{"formula": "Nb2AlC MAX phase", "sg": "P63/mmc, No. 194", "case": "Sn substituting for Al (Sn_Al), doped with 5.56% tin", "xc": "r2SCAN", "lattice constant a [Å]": 3.110, "lattice parameter c [Å]": 13.97, "avg. dopant–NN distance (12 neighbors) [Å]": 3.039, "atomic volume change ΔΩ/Ω0 [%]": 0.551}
{"formula": "Al2 C1 Ta3", "sg": "P4132, No. 213", "case": "S substituting for C (S_C), sublattice concentration 1/4", "xc": "r2SCAN", "lattice constant a [Å]": 7.139, "avg. dopant–NN distance (6 neighbors) [Å]": 2.387, "atomic volume change ΔΩ/Ω0 [%]": 3.434}
{"formula": "Ga1 Ge1 Ru4 Zn2", "sg": "P4/mmm, No. 123", "xc": "r2SCAN", "lattice constant a [Å]": 4.229, "lattice parameter c [Å]": 5.983}
{"formula": "MnP-type vanadium(II) sulfide", "xc": "r2SCAN", "lattice constant a [Å]": 5.838, "b [Å]": 3.214, "lattice parameter c [Å]": 5.760, "ρ_calc [g/cm³]": 5.101, "average nearest-neighbor distance [Å]": 2.320, "separation of the closest pair of atoms [Å]": 2.320, "experimental value": "a = 5.854, b = 3.31, c = 5.825 Å (diffraction, on the paper's own axes); VS (phase not stated): density = 4.89 g/cm³"}